In experiments on ZnS (P63mc), the volume is 19.71 Å³/atom (8-layer polytype, diffraction). Calculations on 8H-zinc(II) sulfide with Stillinger-Weber (force field) yield a volume of 19.7 Å³/atom.

Calculations on tetragonal MoS₅Zr in I4mm with PET-OMat-S (machine-learned potential) yield a volume of 35.5 Å³/atom.